{"formula": "Au-Cu-In compound Au6CuIn2", "sg": "#136", "case": "(001) slab, slab thickness = 8.0 Å", "xc": "AM05", "work function [eV]": 4.3}
{"formula": "Pt-Pd-Al compound Pt8PdAl2", "sg": "#12", "case": "(100) slab, slab thickness = 13.3 Å", "xc": "EAM (force field)", "surface energy [J/m²]": 1.7}
{"formula": "PtLaSiGe", "sg": "#38", "xc": "PET-OMat-S (machine-learned potential)", "bulk modulus [GPa]": 103}
{"formula": "hexagonal Pt3Zr", "case": "hafnium at the zirconium position (Hf_Zr) (site 2 of 2), 1 in every 8 substituted", "xc": "TM", "density of states within about 0.4 eV of the Fermi level [states/eV per atom]": 0.206}
{"formula": "Cd2Zn4STe5", "sg": "P1", "case": "neutral Cd vacancy (next to 1 S and 3 Te), 24-atom cell", "xc": "DFT (PBEsol)", "mean outward shift of the defect site's first shell of neighbours [Å]": -0.241, "largest shift of a host atom [Å]": 0.369}
{"formula": "lanthanum palladium oxide LaPd2O4", "sg": "#88", "case": "neutral lanthanum monovacancy (V_La), 28-atom simulation cell", "xc": "r2SCAN meta-GGA", "mean outward shift of the defect site's first shell of neighbours [Å]": 0.196, "largest shift of a host atom [Å]": 0.262}
{"formula": "γ-TeO2", "sg": "P212121", "xc": "LAK", "computed widest gap near the Fermi level [eV]": 3.631, "computed gap between filled and empty levels [eV]": 3.631, "experiment": "TeO2 (P43212): band gap = 3.69 eV (powder, 295 K, diffuse reflectance)"}
{"formula": "V-Ir compound V5Ir", "sg": "#65", "xc": "DFT (PBEsol)", "computed band gap [eV]": 0.0}
{"formula": "Y3IrRhPtZn3", "sg": "P3", "xc": "r2SCAN+rVV10", "density of states within about 0.4 eV of the Fermi level [states/eV per atom]": 0.523}
{"formula": "Cd4SiGe3P4As4", "sg": "P1", "xc": "DFT (PBEsol)", "mean electron mass [electron masses]": 0.05}
{"formula": "InGa2As3", "sg": "C2221", "xc": "HSE06 hybrid DFT", "computed smallest direct gap [eV]": 0.858}
{"formula": "PdAu3Al4", "sg": "Cc", "xc": "PET-OMat-S (machine-learned potential)", "bulk modulus [GPa]": 109}
{"formula": "delta′-dititanium nitride", "xc": "r2SCAN+D3(BJ)-ATM", "density of states within about 0.4 eV of the Fermi level [states/eV per atom]": 0.450}
{"formula": "BiCu6AsTe8", "sg": "#38", "xc": "mBEEF", "density of states within about 0.4 eV of the Fermi level [states/eV per atom]": 0.463}
{"formula": "molybdenum tribromide", "sg": "#59", "xc": "DFT-LDA", "computed gap between filled and empty levels [eV]": 0.000}
{"formula": "Pt-Al compound Pt3Al", "sg": "#140", "case": "nickel at the aluminum position (Ni_Al), 1 in every 8 substituted", "xc": "r2SCAN meta-GGA", "net spin moment of the cell [μB]": 0.003, "largest spin moment on one atom [μB]": 0.000}